crystal, space group, case, observed, functional, remark, result
O4 Sr1 W1, I4_1/amd, "substitutional vanadium impurity at the W site, doped with 12.5% vanadium", -, r2SCAN+rVV10, -, total magnetic moment per cell 1 Bohr magnetons; max. atomic spin moment ms 0.229 Bohr magnetons
Cu2 Ni1, Immm, "(1 0 0) surface, 6.2 Å thick film", -, PBEsol, -, electron work function 4.63 eV
O2 Rb1 Sc1, R-3m, "(11-20) surface, 9.6 Å thick film", -, LDA, -, electron affinity χ 1.28 eV
paraelectric SbSI, Pnma, "substitutional Si impurity at the Sb site (Si_Sb), 1-in-8 replacement", -, r2SCAN+D3(BJ), -, cell length a 8.660 Å; b 4.059 Å; c 10.29 Å; average bond length at the dopant site (3 nearest neighbors) 2.186 Å; volume change per atom 0.063 %
B1 YN, -, "(0 0 1) surface, 22.1 Å thick film", -, HSE06@PBE, -, electron affinity χ 2.64 eV
Al4 Nb3 O16 Ta1, Immm, "neutral vacancy on the Al sublattice (V_Al) (site 2 of 2), 24 atoms per supercell, pure elements as reference", -, LAK, doubtful: it includes the strain energy of another functional's geometry, defect formation energy 12.99 eV
SrSnN2, P4/nmm, "Bi substituting for Sn, 1 in 8", -, PBE, -, substitution energy E_sub 2.05 eV
zinc-blende AlAs, F-43m, "(110) surface, 8.1 Å film", -, PBE, -, nearest-neighbor distance averaged over all atoms 2.457 Å; extent of the slab's atomic coordinates along the surface normal 6.567 Å; minimum nearest-neighbour distance 2.446 Å
Al1 Cu2 Ti1, P4mm, -, -, EAM (force field), doubtful: it relaxed to a cell whose proportions differ from the given one's by over 8%, elastic stiffness c11 60.95 GPa; elastic stiffness c12 80.43 GPa; elastic stiffness c13 72.94 GPa; elastic stiffness c33 99.64 GPa; elastic stiffness c44 47.38 GPa
As1 Na1 Sr1, P-62m, -, -, PBE0@PBE, -, calculated band-gap energy 2.29 eV
Ge5Si, I-4m2, "(100) surface, 4.0 Å film, hydrogen-capped", -, PBE0@PBE, -, calculated band-gap energy 3.28 eV
H1 Li1 O1, -, 2D slab, -, HSE03, -, ionization energy 6.20 eV
Fe2 Ni3, -, "(100) thin film, film thickness ~7 Å, {211}-oriented with respect to the parent cubic axes", -, r2SCAN, -, electron work function 4.50 eV
Mg1 O2 Zn1, P3m1, "(11-20) surface, 9.8 Å thick film", "Mg1 O2 Zn1 (alloy, P63mc): band gap = 4.5 eV (film)", HSE03, "doubtful: differences from other cells or methods may come from unequal k-meshes, smearings or other settings", "calculated direct gap Eg,dir 3.502 eV"
Ag1 Ca2 Zn1, Amm2, "(0 1 0) surface, 8.1 Å thick film", -, PBEsol, -, nearest-neighbor distance averaged over all atoms 2.849 Å; extent of the slab's atomic coordinates along the surface normal 6.178 Å; minimum nearest-neighbour distance 2.595 Å
Mn1 P2 S6 Sn1, C2, -, -, rev-vdW-DF2, -, average volume per atom 22.4 Å³ per atom
As1 P1 Ta2, Imm2, "substitutional Hf impurity at the Ta site (Hf_Ta) (next to 2 As and 4 P), doped with 25% hafnium", -, vdW-DF-C09, doubtful, density of states within about 0.4 eV of the Fermi energy 0.418 states/eV per atom
C7 Nb1 Ta6, R-3m, -, -, SevenNet-0 (machine-learned potential), -, incompressibility 311 GPa
S2 Ta1, R-3m, -, S2 Ta1 (Fmm2): volume = 35.06 Å³/atom (diffraction), PBE+D3(BJ), -, average volume per atom 19.0 Å³ per atom
La1 Sn2, Cmmm, "(1 0 0) surface, 6.8 Å thick film", -, revPBE, -, density of states within about 0.2 eV of the Fermi energy 0.899 states/eV per atom
Co3Pd, Imm2, -, -, PBEsol, -, formation energy 0.08 eV per atom
Ba1 F2 I2 Sr1, R-3m, -, -, PBEsol, -, cell length a 4.261 Å; c 36.16 Å; density ρ 4.527 g/cm^3; nearest-neighbor distance averaged over all atoms 2.949 Å; minimum nearest-neighbour distance 2.571 Å
Te, P4/mmm, -, Te (P3121): volume = 34.00 Å³/atom (diffraction), r2SCAN, -, average volume per atom 32.4 Å³ per atom
A15 Ta3Ge, Pm-3n, "neutral C interstitial, 32-atom cell, Ta-rich", -, PBE, -, defect formation energy 1.21 eV
Se2 Ti1, -, 2D slab, -, PBEsol, -, electron work function 5.32 eV
Al6 Co2 Rh1 Ru3, P2/m, "(1 0 0) surface, 18.6 Å thick film", -, PBEsol, -, calculated band-gap energy 0.00 eV
Hf3 Sb2 W3, R32, "substitutional Ge impurity at the Sb site (Ge_Sb), doped with 25% germanium", -, PBE, -, density of states within about 0.4 eV of the Fermi energy 0.598 states/eV per atom
PbSn4Se5, I4/mmm, "(110) surface, 12.0 Å film", -, PBEsol, -, ionization energy 4.08 eV
L12 La3In, -, "(1 1 1) surface, 8.8 Å thick film", -, PBEsol, -, density of states within about 0.2 eV of the Fermi energy 1.321 states/eV per atom
GaP, -, "(110) film, about 10 Å thick", -, PBE+D3(BJ), -, ionization energy 5.28 eV
rock-salt InN, Fm-3m, -, bulk modulus = 170 GPa, r2SCAN, -, incompressibility 186 GPa
In7As4Sb3, P1, "Cd substituting for In (site 2 of 4), 1 in 14", -, PET-MAD-S 1.6 (machine-learned potential), -, substitution energy E_sub 0.60 eV